{"formula": "SnTi₂HfO₈", "sg": "#44", "xc": "MS2", "electron band mass [mₑ]": 0.79}
{"formula": "GeSnS₂Se₂", "case": "two-dimensional crystal", "xc": "HSE", "IP [eV]": 6.53}
{"formula": "Sn₄S₃SeTe₄", "sg": "#156", "xc": "PBE+D3(BJ)", "a [angstrom]": 3.899, "lattice parameter c [angstrom]": 24.25, "ρ [g/cm³]": 6.036, "average nearest-neighbor distance ⟨dNN⟩ [angstrom]": 2.770, "distance from tellurium to the closest atom in its first coordination shell [angstrom]": 2.929, "largest Te–ligand distance in the first coordination shell [angstrom]": 2.939}
{"formula": "SnGeS2", "sg": "Pmn21", "case": "+3% shear strain between [001] and [010]", "xc": "GLLB-SC", "computed Eg^dir [eV]": 1.764}
{"formula": "Zr₂CN", "sg": "#123", "case": "uniaxial ε_[100] = +2.25%, ε⊥ = 0", "xc": "LDA", "remark": "doubtful: it includes the strain energy of another functional's geometry", "strain energy [meV atom⁻¹]": 16.22}
{"formula": "W₃Ta", "sg": "#65", "xc": "EAM (force field)", "arithmetic mean of the Voigt and Reuss shear moduli [GPa]": 128.2, "polycrystalline Young's modulus (Hill) [GPa]": 333.2, "Hill-averaged Poisson ratio": 0.299, "polycrystalline longitudinal sound velocity [km/s]": 4.897, "isotropic aggregate VS [km/s]": 2.621, "Debye temperature derived from elastic moduli [K]": 343.8}
{"formula": "CaPbO3", "sg": "I4/mcm", "xc": "r²SCAN", "electron band mass [mₑ]": 0.20}
{"formula": "RbAuO2", "sg": "Cmcm", "case": "+0.8% biaxial strain in the (001) plane", "xc": "PET-OMAD-S (machine-learned potential)", "average volume per atom [Å3/atom]": 22.0, "expt.": "unstrained RbAuO2 (Cmcm): volume 20.89 Å³/atom (diffraction)"}
{"formula": "NbZrHfN₃", "sg": "#156", "case": "under biaxial strain of +2.4% in the (0001) plane, other dimensions fixed", "xc": "r²SCAN", "electronic density of states near the Fermi level (within about 0.2 eV) [states/eV per atom]": 0.348, "strain energy [meV atom⁻¹]": 24.43, "mean in-plane stress (negative in compression) [GPa]": 13.79}
{"formula": "Mn₃CsAs₅O₁₉", "sg": "#8", "xc": "PBE+U", "average volume per atom [Å3/atom]": 15.7}
{"formula": "TlGa2Sb3", "sg": "I-4m2", "xc": "LDA", "formation energy [eV per atom]": -0.03}
{"formula": "BaSrO2", "sg": "R-3m", "case": "+0.75% shear strain between [0001] and [11-20]", "xc": "PET-MAD-S 1.6 (machine-learned potential)", "remark": "without LO-TO splitting", "maximum zone-center phonon frequency (no LO-TO splitting) [1/cm]": 417}
{"formula": "V₆Li₂NaO₁₂", "sg": "#147", "xc": "r²SCAN", "maximum atom-resolved spin moment [μB]": 1.500}
{"formula": "ordered SnS₀.₂₅Se₀.₇₅", "sg": "#123", "xc": "GGA-PBEsol", "average volume per atom [Å3/atom]": 25.6}
{"formula": "GaIn₂PAs₂", "sg": "#115", "xc": "HSE06@PBE", "computed Eg^dir [eV]": 0.770}
{"formula": "SbTaCl₈", "sg": "#10", "xc": "LDA", "electron band mass [mₑ]": 0.61}